Simulation summary

β-Mg3As2 by DD-r2SCANH with spin-orbit coupling → calculated band gap 1.85 eV [measured: Mg3As2 (cubic, Ia-3): band gap 2.6 eV]
rhombohedral LaBiO3 (lanthanum bismuth oxide) (space group R3c, no. 161) by HSE → calculated band gap 4.39 eV
orthorhombic SrScO(BO3) (space group Pnma, no. 62) by HSE → calculated band gap 5.94 eV
orthorhombic Sc2SnTe4 (scandium tin telluride) (space group Pnma, no. 62) by TASK → calculated band gap 1.17 eV
cubic Mg3HgTe4 (magnesium mercury telluride) (space group P-43m, no. 215) by G0W0 with spin-orbit coupling → calculated band gap 2.20 eV
tetragonal Hf-Al compound HfAl (space group P4/mmm, no. 123) by r²SCAN → calculated band gap 0.00 eV
MgO2 (space group Pa-3) by r²SCAN → calculated band gap 4.64 eV [measured: MgO2 (Pa-3): optical gap 4.41 eV (nanostructure, UV-Vis absorption)]
rhombohedral CaZr(BO3)2 (space group R-3, no. 148) by DD-r2SCANH with spin-orbit coupling → calculated band gap 8.02 eV
chalcopyrite BeSnP2 by an optimally tuned hybrid with spin-orbit coupling → calculated band gap 1.63 eV
orthorhombic Y2HfN2 (yttrium hafnium nitride) (space group Immm, no. 71) by r²SCAN → calculated band gap 0.00 eV
rhombohedral CdGa4As4S (space group R3m, no. 160) by DD-RSH-CAM with spin-orbit coupling → calculated band gap 1.30 eV
monoclinic FePS (space group P21/c, no. 14) by r²SCAN → calculated band gap 0.67 eV [measured: band gap 0.25 eV (arsenopyrite type, ceramic, thermal gap, from resistivity above 500 K, resistivity vs temperature)]
orthorhombic Ba-Ga compound Ba3Ga4 (space group Immm, no. 71) by r2SCAN+rVV10 → calculated band gap 0.00 eV
orthorhombic Cu3PTe4 (space group Pmn21, no. 31) by HSE (remark: without spin-orbit coupling) → calculated band gap 0.09 eV
orthorhombic ZrSnSe4 (zirconium tin selenide) (space group Imm2, no. 44) by HSE → calculated band gap 0.45 eV
xenotime HoPO4 by HSE (remark: 4f levels left out) → calculated band gap 8.11 eV